First-principles data

At the TASK level, a Pd substitutional on Ge in hexagonal germania (1 in 9) shows a net spin moment of the cell of 1.998 μB and a largest spin moment on one atom of 0.891 μB. At the PBEsol level, CeNi2P2 in I4/mmm (remark: doubtful: the average over energy may be far from the value at the Fermi level itself, and can even change the other way) shows a density of states within about 0.4 eV of the Fermi level of 1.608 states/eV per atom. According to PBEsol, pyrite-type iridium oxide has an energy of formation of -0.8 eV/atom. Experiment gives IrO2 (P42/mnm) a formation enthalpy of -241.5 kJ/mol, or -0.8343 eV/atom (298 K). At the r²SCAN level, a Ga substitutional (11-fold site) in omega-titanium (1 in 36) shows a substitution energy of -0.7 eV. At the r²SCAN level, FeCr2Se4 in C2/m shows a volume of 20 Å³/atom. According to PBEsol, CaAuSb in P6₃mc has a lattice constant a of 4.652 Å, a lattice constant c of 7.586 Å, a density of 8.383 g/cm³, a mean distance to the nearest neighbour of 2.865 Å and a shortest distance between two atoms of 2.771 Å. According to MS2, the (1 1 0) surface of TaPtAl in F4̄3m (19.1 Å film) (remark: doubtful: it includes the strain energy of another functional's geometry) has a surface energy of 2.6 J/m2. At the DSH level, an Au substitutional on Si (site 2 of 2) in alpha-silicon nitride (1 in 12) shows a calculated widest gap near the Fermi level of 1.745 eV, a calculated gap between filled and empty levels of 0.000 eV, a net spin moment of the cell of 1 μB and a largest spin moment on one atom of 0.492 μB. When undoped Si3N4 (P31c) is measured, the optical gap is 5.6 eV (powder, diffuse reflectance edge). At the r²SCAN level, Zr₃AlN in Cmcm shows a density of states within about 0.4 eV of the Fermi level of 0.548 states/eV per atom. According to HSE06, Y2SnTe4 in C2/m has a mean electron mass of 0.28 m_e. According to HSE06, the (1 1 0) surface of MoGeO₄ in I4₁md (6.8 Å film) has a calculated smallest direct gap of 1.971 eV and a largest spin moment on one atom of 0.000 μB. According to rVV10, gallium(II) sulfide in R3̄m has a calculated widest gap near the Fermi level of 1.022 eV and a calculated gap between filled and empty levels of 1.022 eV. As measured, GaS (3-layer polytype, R-3m) has a band gap of 2.55 eV (film, room-temperature photoluminescence). According to r²SCAN, the (101̄0) surface of TaCrN in P31m (8.7 Å film) (remark: doubtful) has a net moment of 0.4 μB/atom. According to M05, a Mg substitutional on Li in lithium azide in C2/m (1 in 12) has a calculated widest gap near the Fermi level of 4.707 eV and a calculated gap between filled and empty levels of 0.000 eV. At the r2SCAN+D3(BJ) level, a Cl substitutional on S in Zr₂PS₂ in R3̄m (1 in 14) shows a lattice constant a of 3.676 Å, a lattice constant c of 26.68 Å, a mean distance from the doped site to its 3 nearest neighbours of 2.696 Å and a change in volume per atom of 0.076 %. At the OFR2 level, Hg substituting for Al (next to 6 Al and 6 Nb) in HfNb7Al2C6 in P3m1 (25% Hg) shows a density of states within about 0.4 eV of the Fermi level of 0.281 states/eV per atom.